Computed values

cubic perovskite BaSnO₃, at a pressure of 5 GPa by PW91 (remark: doubtful) → direction-averaged hole mass m_h (harmonic mean) 0.968 m_0
w-BN (P6₃mc, No. 186) by AM05 → direction-averaged hole mass m_h (harmonic mean) 0.692 m_0
zinc-blende CdTe (F-43m) by r2SCAN → direction-averaged hole mass m_h (harmonic mean) 0.207 m_0 [measured: hole mass = 0.72 m_e]
SnSiO₄ (I-4, No. 82) by r2SCAN (remark: doubtful) → direction-averaged hole mass m_h (harmonic mean) 4.636 m_0
AlBP2 (P3m1), +1% biaxial strain in the (11-20) plane, other dimensions held by PBEsol (remark: doubtful: the gap is so narrow that the bands may be inverted) → direction-averaged hole mass m_h (harmonic mean) 0.402 m_0
CsAu (Pm-3m, No. 221), -2.4% (110) biaxial strain by PBEsol → direction-averaged hole mass m_h (harmonic mean) 0.120 m_0, VRH shear modulus G 8.78 GPa, modulus of elasticity (Hill average) 22.67 GPa, strain-induced change in total energy 4.765 meV per atom, mean in-plane normal stress in the tension-positive convention -0.916 GPa
KI (Fm-3m, No. 225) by PBE+D3(BJ) → direction-averaged hole mass m_h (harmonic mean) 1.014 m_0
β-cristobalite SiO₂ (I-42d, No. 122), at a pressure of 2 GPa by mBJ (remark: doubtful) → direction-averaged hole mass m_h (harmonic mean) 6.830 m_0
CdMgSSe (R3m, No. 160) by PBEsol → direction-averaged hole mass m_h (harmonic mean) 0.389 m_0, VRH shear modulus G 16.24 GPa, modulus of elasticity (Hill average) 44.29 GPa, c11 82.04 GPa, c12 43.75 GPa
double perovskite Cs₂NaYBr₆ by TASK (remark: doubtful) → direction-averaged hole mass m_h (harmonic mean) 1.605 m_0
MgZnO₂ (P4/mmm, No. 123), -1.2% (001) biaxial strain by MS2 (remark: doubtful) → direction-averaged hole mass m_h (harmonic mean) 0.889 m_0
cubic CaF₂, -2% (001) biaxial strain by PBEsol → direction-averaged hole mass m_h (harmonic mean) 1.837 m_0, strain-induced change in total energy 7.401 meV per atom, mean in-plane normal stress in the tension-positive convention -3.945 GPa
KYSe₂ (R-3m, No. 166), cell parameters taken from KYS₂ by WC → direction-averaged hole mass m_h (harmonic mean) 0.380 m_0
MgCdSe₂ (P3m1, No. 156), cell parameters taken from MgZnSe₂ by PBEsol → direction-averaged hole mass m_h (harmonic mean) 0.358 m_0
MgO (Fm-3m, No. 225), -2.4% (111) biaxial strain by PBEsol → direction-averaged hole mass m_h (harmonic mean) 0.852 m_0, VRH shear modulus G 139.8 GPa, modulus of elasticity (Hill average) 334.9 GPa, strain-induced change in total energy 13.95 meV per atom, mean in-plane normal stress in the tension-positive convention -10.33 GPa [measured: unstrained MgO (cubic, Fm-3m): Young's modulus = 300 GPa (polycrystal, 293 K); unstrained MgO (periclase, Fm-3m): shear modulus = 130 GPa (298 K)]
SiC (P3m1, No. 156), at a pressure of 7.5 GPa by PBE → direction-averaged hole mass m_h (harmonic mean) 0.584 m_0 [measured: SiC (6H, P63mc) at ambient pressure: hole mass = 1 m_e (single overall value)]
B1 SrS, uniaxial strain ∥ [111]: -1.2% by LDA → direction-averaged hole mass m_h (harmonic mean) 0.551 m_0, strain-induced change in total energy 0.794 meV per atom, longitudinal stress in uniaxial tension (+) or compression (−) -0.817 GPa
ScYGaN₃ (P3m1, No. 156), cell parameters taken from ScInGaN₃ by PBEsol → direction-averaged hole mass m_h (harmonic mean) 0.597 m_0
MgCN₂ (R-3m, No. 166) by TPSS → direction-averaged hole mass m_h (harmonic mean) 1.186 m_0
rock salt RbI, at a pressure of 2 GPa by LDA → direction-averaged hole mass m_h (harmonic mean) 0.764 m_0, VRH shear modulus G 7.26 GPa, modulus of elasticity (Hill average) 19.81 GPa, c11 63.10 GPa, c12 5.06 GPa [measured: RbI (Fm-3m) at ambient pressure: shear modulus = 4.9 GPa (polycrystal, 298 K); RbI (NaCl structure, Fm-3m) at ambient pressure: Young's modulus = 13.04 GPa (polycrystal, 298 K, Voigt-Reuss-Hill average of single-crystal constants, from single-crystal elastic constants); RbI (cubic, Fm-3m) at ambient pressure: C11 = 25.56 GPa (single crystal, 300 K), C12 = 3.68 GPa (single crystal, 260 K)]
galena (PbS) (Fm-3m, No. 225) by vdW-DF-cx → direction-averaged hole mass m_h (harmonic mean) 0.128 m_0 [measured: hole mass = 0.1 m_e]
KMgH3 (Pm-3m), -0.75% uniaxial strain along [111] by PBEsol → direction-averaged hole mass m_h (harmonic mean) 0.647 m_0, VRH shear modulus G 34.42 GPa, modulus of elasticity (Hill average) 79.25 GPa, strain-induced change in total energy 0.267 meV per atom, longitudinal stress in uniaxial tension (+) or compression (−) -0.700 GPa
Sr2ZnN2 (I4/mmm), +2.25% biaxial strain in the (001) plane by TASK (remark: doubtful) → direction-averaged hole mass m_h (harmonic mean) 0.974 m_0
B3 ZnO, -2% (001) biaxial strain by r2SCAN → direction-averaged hole mass m_h (harmonic mean) 0.496 m_0, strain-induced change in total energy 3.626 meV per atom, mean in-plane normal stress in the tension-positive convention -2.084 GPa [measured: unstrained ZnO (wurtzite, P63mc): hole mass = 0.59 m_e]
BaCO₃ (R3m, No. 160), uniaxial strain ∥ [0001]: +4.5% by PBE+D3(BJ) (remark: doubtful) → direction-averaged hole mass m_h (harmonic mean) 2.495 m_0
marcasite-type OsAs₂ by PBE → direction-averaged hole mass m_h (harmonic mean) 1.098 m_0
Cs3Sb (P63/mmc) by r2SCAN → direction-averaged hole mass m_h (harmonic mean) 1.475 m_0
MgGeN₂ (R-3m, No. 166), +3% equibiaxial strain in (0001), other strain components zero by GLLB-SC → direction-averaged hole mass m_h (harmonic mean) 0.595 m_0
ScGaN₂ (R-3m, No. 166), at a pressure of 8 GPa by TASK → direction-averaged hole mass m_h (harmonic mean) 0.733 m_0
cubic AlSb, shear strain of +1.8% between the [001] and [110] directions by PBE → direction-averaged hole mass m_h (harmonic mean) 0.170 m_0, strain-induced change in total energy 1.112 meV per atom, shear stress τ 0.654 GPa [measured: unstrained AlSb (zincblende, F-43m): hole mass = 0.4 m_e (300 K)]
zinc blende GaP (F-43m, No. 216), -2.4% (001) biaxial strain by PBEsol → direction-averaged hole mass m_h (harmonic mean) 0.212 m_0, VRH shear modulus G 53.51 GPa, modulus of elasticity (Hill average) 135.4 GPa, strain-induced change in total energy 10.93 meV per atom, mean in-plane normal stress in the tension-positive convention -3.710 GPa [measured: unstrained GaP (F-43m): shear modulus = 55.3 GPa (isotropic average of measured elastic constants), Young's modulus = 140 GPa; unstrained GaP (zincblende, F-43m): hole mass = 0.5 m_e (300 K)]
O3-NaCoO₂ (R-3m, No. 166), +1% equibiaxial strain in (0001), other strain components zero by LDA (remark: doubtful) → direction-averaged hole mass m_h (harmonic mean) 4.714 m_0